Simulation summary

## AlB2As3 (P3m1, #156)
r2SCAN+rVV10 results
volume: 17 Å³ per atom

## cubic PTO (Pm-3m, #221)
PBEsol+U results
volume: 12 Å³ per atom
experiment: PbTiO3 (P4mm): volume 12.63 Å³/atom (diffraction)

## ordered Sn0.25Si0.75O2 (Immm, #71)
DFT-PBE results
volume: 9 Å³ per atom

## tennantite (Cu12As4S13), +2% biaxial strain in the (001) plane
PET-OMAD-S (machine-learned potential) results
volume: 18 Å³ per atom
experiment: unstrained Cu12As4S13 (I-43m): volume 18.24 Å³/atom (diffraction)

## zabuyelite (lithium carbonate), -1.5% biaxial strain in the (100) plane
DFT-PBE results
volume: 10 Å³ per atom
experiment: unstrained Li2CO3 (C2/c): volume 9.88 Å³/atom (diffraction)

## GeHf3C3Sn (P3m1, #156), at 6 GPa
PET-OMat-S (machine-learned potential) results
volume: 17 Å³ per atom

## SrHg (Pm-3m)
DFT-PBEsol results
volume: 30 Å³ per atom
experiment: volume 30.16 Å³/atom (diffraction)

## Rb4PCl (P-6m2, #187), at 0.5 GPa
DFT-PBEsol results
volume: 34 Å³ per atom

## SbB4As5 (R3m, #160)
DFT-PBEsol results
volume: 16 Å³ per atom

## Ca2Cd2O3S (P4/mmm, #123)
DFT-PBEsol results
volume: 16 Å³ per atom

## CdZnSc4O8 (F-43m, #216)
MACE-MPA-0 (machine-learned potential) results
volume: 13 Å³ per atom

## Hf2CN (Fd-3m, #227)
DFT-PBEsol results
volume: 12 Å³ per atom

## K2Na2H4SeS3 (Cm, #8)
PET-OMAD-S+D3(BJ) (machine-learned potential) results
remark: doubtful: it relaxed to a cell whose proportions differ from the given one's by over 8%
volume: 19 Å³ per atom

## Zn4CuGaO6 (P2/m, #10)
SevenNet-l3i5 (machine-learned potential) results
volume: 10 Å³ per atom

## rock-salt LiCl (Fm-3m), +1% uniaxial strain along [111]
BLYP results
volume: 18 Å³ per atom
experiment: unstrained LiCl (Fm-3m): volume 17.00 Å³/atom (diffraction)

## Lu4Ag2LiCuS8 (Cm), -2.25% biaxial strain in the (001) plane
DFT-PBEsol results
volume: 20 Å³ per atom

## Sc5In2GaN8 (Cm, #8), +1.5% uniaxial strain along [100]
PET-OMAD-S+D3(BJ) (machine-learned potential) results
volume: 11 Å³ per atom

## In4Al2B2Sb3As5 (Amm2, #38)
DFT-PBEsol results
volume: 25 Å³ per atom

## SnSi5C6 (P3m1), -2.4% biaxial strain in the (10-10) plane
GFN1-xTB (tight binding) results
volume: 11 Å³ per atom

## BiVO4 (BVO) (P2/m, #10)
DFT-PBE results
volume: 13 Å³ per atom
experiment: BiVO4 (Pbcn): volume 13.51 Å³/atom (diffraction)

## HfTa3 (Cmmm, #65), -3% uniaxial strain along [001]
DFT-PBEsol results
volume: 18 Å³ per atom

## KF (potassium fluoride) (Fm-3m, #225)
DFT-PBEsol results
volume: 19 Å³ per atom
experiment: volume 19.11 Å³/atom (diffraction)

## Ga3P2Sb (P3m1, #156)
DFT-PBEsol results
volume: 23 Å³ per atom

## TeSO6 (R-3, #148)
PET-MAD-S 1.6 (machine-learned potential) results
volume: 9 Å³ per atom